DFT results

## monoclinic BaHKO₄Si in P2₁
r2SCAN results
hole mass (along [10−1]): 3.5 m_e
hole mass (at 3° from [101]): 5.9 m_e
hole mass (along b): 6.2 m_e

## Mg4TaPd5 in P4/mmm
r2SCAN results
mean Bader charge (Mg): 1.57 e
mean Bader charge (Ta): 1.09 e
mean Bader charge (Pd): -1.48 e

## tetragonal BC₂Y₂ in I4/mmm
r2SCAN results
interband ε2 (0.5 eV): 7.2
interband ε2 (0.75 eV): 7.8
interband ε2 (1 eV): 8.4
interband ε2 (1.25 eV): 9.0
interband ε2 (1.5 eV): 8.7
interband ε2 (2 eV): 8.4

## hexagonal La₅Pb₃Ru in P6₃/mcm
r2SCAN results
unscreened plasma energy of free electrons: 1.69 eV
least unscreened plasma energy over polarisations: 1.29 eV
lowest plasmon: 11.53 eV
sunlight absorbed by an opaque piece: 48 %
daylight through a 10 nm film: 26 %
width of hyperbolic range: 0.00 eV

## Ca3Zn8Ga3 in Immm
r2SCAN results
absorption of a small sphere in water (400 to 700 nm): 13 μm²/μm³
absorption of a small sphere in water (700 to 1350 nm): 3.3 μm²/μm³

## monoclinic AsGe₃P₂ in C2/m
r2SCAN+rVV10 shifted to the HSE06 gap results
refractive index at 589 nm (nearly perpendicular to the bc plane): 3.76
refractive index at 589 nm (along b): 3.93
refractive index at 589 nm (at 3° from c): 4.14

## tetragonal sodium alanate in I4₁/a
r2SCAN results
mean Bader basin volume (Na): 9.5 Å³
mean Bader basin volume (Al): 5.6 Å³
mean Bader basin volume (H): 13.2 Å³

## rhombohedral Ca₃Hf₃MoN₈ in R-3m
r2SCAN results
mean electron effective mass: 0.42 m_e

## orthorhombic EuF₆Na₂ in Amm2
r2SCAN results
field gradient Vzz (Na): 0.94 ×10²¹ V/m²
field gradient's asymmetry (Na): 0.30
quadrupole coupling size (Na): 2.37 MHz
highest NQR line (Na): 1.20 MHz

## monoclinic O₈PRbSb₂ in C2/c
r2SCAN shifted to the HSE06 gap results
refractive index at long wavelengths: 1.73
electronic permittivity: 2.98
refractive index at 589 nm: 1.75
birefringence at long wavelengths: 0.016
birefringence at 589 nm: 0.018
Abbe number: 48

## monoclinic La₈NiRh₂Ru in P2/m
r2SCAN results
formation energy: -0.40 eV/atom

## orthorhombic Ba₃Ga₂Sr in Pmc2₁
r2SCAN results
nearest neighbours (Ba–Ga): 3.35 Å
nearest neighbours (Sr–Ga): 3.42 Å

## triclinic S₄Tl₄Zr in P-1
r2SCAN+rVV10 results
volume: 26.3 Å³/atom
expt.: volume 26.31 Å³/atom (296 K, diffraction)

## orthorhombic CuGd₂KS₄ in Cmcm
r2SCAN results
shear modulus: 32.8 GPa
Young's modulus: 82.2 GPa
Poisson ratio: 0.25
density: 4.86 g/cm³
hydrostatic bulk modulus: 55.3 GPa
universal anisotropy index: 0.31

## rhombohedral CeI₆Na₂ in R-3
r2SCAN+rVV10 shifted to the HSE06 gap results
refractive index at 589 nm (across c): 2.47
refractive index at 589 nm (along c): 2.51

## hexagonal ErMn₂ in P6₃/mmc
r2SCAN results
electrons per atom (filled shells, Er 5d): 2.4
band centre from the Fermi level (filled shells, Er 5d): -1.71 eV
electrons per atom (filled shells, Mn 3d): 5.5
band centre from the Fermi level (filled shells, Mn 3d): -3.23 eV

## AsPS4 in P-1
r2SCAN+rVV10 shifted to the HSE06 gap results
refractive index at long wavelengths: 2.47
electronic permittivity: 6.12
refractive index at 589 nm: 2.64
birefringence at long wavelengths: 0.192
birefringence at 589 nm: 0.248
Abbe number: 12

## orthorhombic GaPt₂Sn in Pnma, 119Sn Mössbauer spectrum
r2SCAN results
isomer shift against CaSnO3 or SnO2 (Sn): 1.76 mm/s
quadrupole splitting (Sn): -0.59 mm/s
field gradient Vzz (Sn): 7.12 ×10²¹ V/m²
field gradient's asymmetry (Sn): 0.19

## monoclinic SnTe₃Y in C2/m
r2SCAN+rVV10 results
bulk modulus: 37 GPa

## monoclinic iridium ditelluride in C2
r2SCAN+rVV10 results
volume: 24.4 Å³/atom
expt.: volume 23.77 Å³/atom (100 K, diffraction)

## Ba2InSn6 in P-3m1
r2SCAN results
mean Bader charge (Ba): 1.23 e
mean Bader charge (In): 0.04 e
mean Bader charge (Sn): -0.42 e

## alpha-lithium antimonide
r2SCAN results
volume: 19.7 Å³/atom
expt.: volume 19.88 Å³/atom (diffraction)

## Na2AuNpO6 in C2/m
r2SCAN shifted to the HSE06 gap results
refractive index at 589 nm (nearly perpendicular to the bc plane): 2.07
refractive index at 589 nm (at 3° from c): 2.56
refractive index at 589 nm (along b): 2.64

## rhombohedral ClIInRb in R3m
HSE06 results
calculated band gap: 3.37 eV